orthorhombic CrTiTaC₃ (space group Imm2, #44)
functional: DFT (PBEsol)
remark: doubtful: it relaxed to a cell whose proportions differ from the given one's by over 8%
magnetization M: 0.24 μB/atom

tetragonal K₂SrSiO₄ (space group I4̄2m, #121)
functional: SOGGA11
conduction-band effective mass: 0.64 m_e

trigonal Ag₂Al₇ (space group P3̄1m, #162)
functional: hybrid DFT (HSE06)
calculated bandgap energy: 0.00 eV

tetragonal PtCoNi₂Si₂ (space group P4mm, #99)
functional: hybrid DFT (HSE06)
remark: doubtful: a missing or small moment may come from starting with too little spin, or none
average volume per atom: 11.7 Å^3/atom

Cs2AuI (space group R3m)
functional: DFT (PBEsol)
mh* (harmonic average over directions): 0.775 m_e
Hill shear modulus: 4.10 GPa
polycrystalline Young's modulus (Hill): 10.79 GPa
elastic constant C11: 13.09 GPa
elastic constant C12: 7.76 GPa

tetragonal Fe₂AlSi (space group P4/mmm, #123)
functional: DFT (LDA)
frequency of the lowest Γ-point optical mode (negative values denote imaginary frequencies): 221.2 cm^-1

orthorhombic RbMgAuS₂ (space group Cmme, #67)
functional: MACE-MPA-0 (machine-learned potential)
average volume per atom: 27.7 Å^3/atom

HfV3N4 (space group Pmm2)
functional: MACE-MPA-0 (machine-learned potential)
B0: 258 GPa

Sc4Al3N7 (space group R3m)
functional: r2SCAN+rVV10
average volume per atom: 10.0 Å^3/atom

SrLaAsS (space group R3m)
functional: vdW-DF-cx
mh* (harmonic average over directions): 0.525 m_e
Hill shear modulus: 38.31 GPa
polycrystalline Young's modulus (Hill): 94.59 GPa
elastic constant C11: 110.3 GPa
elastic constant C12: 30.72 GPa

tetragonal K₂AgSbO₄ (space group I4̄, #82), +2% (001) biaxial strain
functional: DFT (r2SCAN)
cell parameter a: 6.470 Å
c-axis length: 7.079 Å
ρ: 4.168 g/cm³
nearest-neighbor distance averaged over all atoms: 2.173 Å
shortest Sb–X distance (X in the first shell): 1.894 Å
distance from antimony to the furthest atom in its first coordination sphere: 1.894 Å

tetragonal Cu₂InGaSe₄ (space group I4̄2m, #121), keeping the Cu₂InGaS₄ lattice
functional: r2SCANh
calculated bandgap energy: 1.29 eV

Ca6STeSe4 (space group C2/m)
functional: AM05
mh* (harmonic average over directions): 0.402 m_e

rhombohedral GaBP₂ (space group R3m, #160), +1% (0001) biaxial strain
functional: evGW@r2SCAN
calculated Eg^dir: 2.168 eV

tetragonal YCo₂Ge₂ (space group I4/mmm, #139), ε_biax = +3% in the (001) plane, all other strains zero
functional: DFT (PBEsol)
remark: without LO-TO splitting
highest optical phonon frequency at Γ: 278 cm^-1

chalcopyrite MgSiAs₂ (space group I4̄2d, #122), +3% (001) biaxial strain
functional: SevenNet-l3i5+D3(BJ) (machine-learned potential)
strain energy per atom: 6.856 meV per atom
half-trace of the in-plane stress tensor (compression negative): 1.592 GPa

cubic Ta₃Mo (space group Fm3̄m, #225)
functional: DFT (r2SCAN)
ρ: 15.33 g/cm³
nearest-neighbor distance averaged over all atoms: 2.822 Å
cell parameter a: 6.517 Å
average distance from the Mo site to its 8 nearest neighbors: 2.822 Å

cubic VCoGe (space group F4̄3m, #216)
functional: hybrid DFT (HSE06)
calculated bandgap energy: 1.64 eV

chalcopyrite-type CuPN₂
functional: DFT (r2SCAN)
cell parameter a: 4.460 Å
c-axis length: 7.671 Å
ρ: 5.334 g/cm³
nearest-neighbor distance averaged over all atoms: 1.757 Å
shortest N–X distance (X in the first shell): 1.643 Å
distance from nitrogen to the furthest atom in its first coordination sphere: 1.643 Å
measured: a = 4.503, c = 7.616 Å (powder X-ray diffraction)

tetragonal SrPt₂GaAl (space group I4̄m2, #119)
functional: DFT (r2SCAN)
phonon-limited in-plane resistivity ρab at 300 K: 10.31 micro-ohm cm
phonon-limited resistivity along the c axis at 300 K: 23.58 micro-ohm cm
λ: 0.400
electron mean free path at 300 K: 9.646 nm

orthorhombic TiNb₂Mo₃ (space group Cmm2, #35)
functional: LDA (VWN)
electronic DOS in a window of about ±0.2 eV centered on the Fermi energy: 1.022 states/eV per atom

TiMo5 (space group Cmmm)
functional: PBEsol+DMFT
largest long-lived d-shell local moment in the paramagnetic state: 0.051 μB
instantaneous d-shell moment (maximum over sites): 1.753 μB
m*/m_band: 1.101

tetragonal LaRh₂Si₂N (space group I4/mmm, #139), +1.5% (100) biaxial strain
functional: PET-OMAD-S (machine-learned potential)
strain energy per atom: 5.029 meV per atom
half-trace of the in-plane stress tensor (compression negative): 3.666 GPa

rhombohedral LaAu₂Al (space group R3̄m, #166)
functional: hybrid DFT (HSE06)
remark: without LO-TO splitting
highest optical phonon frequency at Γ: 259 cm^-1

NiAgGaAl (space group F-43m)
functional: HSE12s
electronic DOS in a window of about ±0.2 eV centered on the Fermi energy: 0.180 states/eV per atom
mean magnitude of the group velocity on the Fermi surface: 14.06 10⁵ m/s

rhombohedral LaH₂Br (space group R3̄m, #166)
functional: r2SCAN+D3(BJ)
average volume per atom: 18.6 Å^3/atom

MoNb4N5 (space group P-6m2)
functional: PET-MAD-S 1.6 (machine-learned potential)
average volume per atom: 10.8 Å^3/atom

tetragonal CuO (space group P4₂/mmc, #131), keeping the PdO lattice
functional: hybrid DFT (HSE06)
calculated bandgap energy: 0.00 eV

Ti3Mo3Sb2 (space group R32)
functional: PET-OMat-S (machine-learned potential)
frequency of the lowest Γ-point optical mode (negative values denote imaginary frequencies): 110.1 cm^-1

monoclinic ZnHgWO₄ (space group Cc, #9)
functional: mTASK
conduction-band effective mass: 0.77 m_e

CuInGeTe3Se (space group P1)
functional: DFT (PBEsol)
remark: without LO-TO splitting
highest optical phonon frequency at Γ: 233 cm^-1

cubic SnP₂ (space group Pa3̄, #205)
functional: hybrid DFT (HSE06)
calculated bandgap energy: 0.00 eV